{"compound": "DyCuOSe", "space_group": "P4/nmm, #129", "method": "r2SCAN + SOC", "undoped Seebeck coefficient (a, 900 K) [μV/K]": -530, "undoped Seebeck coefficient (c, 900 K) [μV/K]": -842}
{"compound": "NaCrGe2O6", "space_group": "C2/c, #15", "method": "r2SCAN+U", "volume [Å³ per atom]": 11, "experiment": "volume 11.41 Å³/atom (295 K, diffraction)"}